Simulation summary

BaZn2P2 (Pnma), temperature: 300 by Boltzmann equation in r2SCAN+rVV10 => mean lattice thermal conductivity at 300 K by the Boltzmann equation in r2SCAN 3.61 W/(m K), lattice thermal conductivity in its worst direction at 300 K by the Boltzmann equation in r2SCAN 3.05 W/(m K), ratio of the best direction's lattice thermal conductivity to the worst's at 300 K by the Boltzmann equation in r2SCAN 1.54, mean width of the phonons, as a share of their frequency, in r2SCAN with dispersion forces at 300 K 1.6 %, share of the lattice thermal conductivity that is tunnelling between modes in r2SCAN with dispersion forces at 300 K 4 %
LuHf2Ru3Si3 (Amm2), wavelength: 633, thickness: 10 by r2SCAN+rVV10 => yellowness b* 2, chroma C* 2, share of sunlight that a flat surface absorbs 46 %, transmittance of daylight through a film 10 nm thick 21 %, width of the hyperbolic range of photon energy 0.72 eV, contrast of the reflectance between polarisations at 633 nm 15 points
Hf2In5 (P4/mbm) by r²SCAN => spin polarisation of the current, negative for the minority spin 0.0 %, lowest plasma frequency of any direction 2.17 eV, highest plasma frequency of any direction 4.93 eV, resistivity times mean free path 22.0 10⁻¹⁶ Ω m², resistivity times mean free path, along the best axis 10.5 10⁻¹⁶ Ω m², resistivity times mean free path, along the worst axis 49.0 10⁻¹⁶ Ω m²
Cs2TiI6 (Fm-3m) by r2SCAN+rVV10 => change of the mean refractive index with pressure 135.80 10⁻³ per GPa, largest stress-optic coefficient 136.61 per TPa, largest acousto-optic figure of merit for longitudinal sound 738.25 10⁻¹⁵ s³/kg, largest Brillouin figure n⁷p²/ρv 2073 10⁻⁹ m² s/kg
CdSiAs2 (P-42c) by HSE06 => calculated least direct gap 0.59 eV, density 5.01 g/cm³, energy above competing phases 59 meV/atom; vs experiment: CdSiAs2 (I-42d): band gap = 1.6 eV; CdSiAs2 (chalcopyrite, I-42d): density = 5.12 g/cm³ (298 K, X-ray)
ZrO2 (Pnma) by r²SCAN => electronic permittivity 4.75, lowest optical vibration at Γ 61 cm⁻¹, highest vibration at Γ, with the longitudinal shift 736 cm⁻¹, mean frequency of the polar vibrations 284 cm⁻¹; vs experiment: ZrO2 (phase not stated): electronic permittivity = 4.84
Ba2NdGaO5 (P2_1) by r²SCAN => density 6.07 g/cm³, energy above competing phases 10 meV/atom
SrB2C2 (I4/mcm) by r2SCAN+rVV10 => formation energy -0.39 eV/atom
Ti6RuRh (Pm-3) by r²SCAN => density 6.49 g/cm³, cohesive energy 5.33 eV/atom, states at Fermi level 1.30 per eV per atom
H2Si2O3 (P6mm) by r2SCAN+rVV10 => formation energy -1.90 eV/atom
LiZnGa (Pnma) by r²SCAN => volume 14.9 Å³/atom
Cs2LiYCl6 (P-3m1) by HSE06 => calculated least direct gap 6.36 eV; vs experiment: Cs2LiYCl6 (Fm-3m): band gap = 7.5 eV (estimate from optical spectroscopy)
alpha-SnS by r²SCAN => calculated Kane energy of the transition across the least direct gap 2.71 eV, calculated height of the onset of absorption above the band gap 0.29 eV
RbGeBr3 (Pna2_1) by r2SCAN+rVV10, for one domain at 0 K => size of the longitudinal piezoelectric coefficient d along c 12.0 pC/N
Ba2BiVO6 (R-3) by r2SCAN+rVV10 => formation energy -2.58 eV/atom
AuAlSe2 (I-42d) by r²SCAN => volume 24.2 Å³/atom